According to PET-MAD-S 1.6 (machine-learned potential), tetragonal NbYO₄ (+1% biaxial strain in the (001) plane) has an energy relative to the unstrained structure of 2.425 meV per atom and a mean in-plane normal stress in the tension-positive convention of 3.073 GPa.
At the MACE-MPA-0 (machine-learned potential) level, orthorhombic IrCr₂ [Cmcm, orthorhombic] (remark: without LO-TO splitting) shows a highest optical phonon frequency at Γ of 221 cm-1.
According to vdW-DF3-opt2, orthorhombic Ti₃C₂N [Immm, orthorhombic] (remark: doubtful: it includes the strain energy of another functional's geometry) has an enthalpy of formation of -1.36 eV/atom.
According to PBEsol, orthorhombic Hg₂MgPb₃Te₆ [Cmmm, orthorhombic] (at 8 GPa) has a DOS within ~0.4 eV of EF of 0.264 states/eV per atom.
At the rVV10 level, S2As2O9 [P21/c] shows a mean atomic volume of 13.9 Å³/atom. As measured, it has a volume of 14.13 Å³/atom (diffraction).
According to LDA, rhombohedral CoKO₂ [R3̄m, rhombohedral] (remark: doubtful: it includes the strain energy of another functional's geometry) has an enthalpy of formation of -1.49 eV/atom.
At the r²SCAN level, 6H-Ta₂Ba₄O₉ [P6₃/m, hexagonal] (+1.2% uniaxial strain along [1-100]) shows a total (electronic + ionic) dielectric constant of 17.4.
At the HSE06 level, YCu3B2 [P6/mmm] shows a calculated band-gap energy of 0.00 eV.
According to WC, CaC2 [P-1] has a wavenumber of the lowest-lying optical phonon at the Brillouin zone centre (negative if imaginary) of 226.6 cm-1.
According to LDA, V4ZrS10 [P-3m1] (-1% biaxial strain in the (0001) plane) has a DOS within ~0.4 eV of EF of 0.658 states/eV per atom, a spin polarization near the Fermi level of 11.70 % and a largest on-site spin moment of 0.488 μB.
According to PET-OMat-S (machine-learned potential), tetragonal W₃V₄ [I4/mmm, tetragonal] has a VRH shear modulus G of 53.49 GPa, a Hill-averaged Young's modulus of 148.4 GPa, a c11 of 330.2 GPa, a c12 of 163.9 GPa, a c13 of 165.3 GPa and a c33 of 331.0 GPa.
According to HSE06, hexagonal LuKO₂ [P6₃/mmc, hexagonal] (at 10 GPa) has a cell parameter a of 3.305 Å, a lattice constant c of 11.96 Å, a theoretical density of 7.222 g cm⁻³ and an average nearest-neighbor distance of 2.332 Å.
According to HSE06, monoclinic AgPd₅ [C2/m, monoclinic] (-2% biaxial strain in the (001) plane) has a DOS within ~0.2 eV of EF of 1.100 states/eV per atom.
According to r²SCAN, rhombohedral AlYCO [R3̄m, rhombohedral] has a mean atomic volume of 13.4 Å³/atom.
At the r²SCAN+D3(BJ) level, tetragonal ZrGeO₄ [P4/nbm, tetragonal] (+2% biaxial strain in the (001) plane, other dimensions held) shows a calculated band-gap energy of 3.92 eV.
At the r²SCAN level, tetragonal MnCs₂F₅ [P4/mmm, tetragonal] (remark: not the ground state) shows a largest on-site spin moment of 3.297 μB.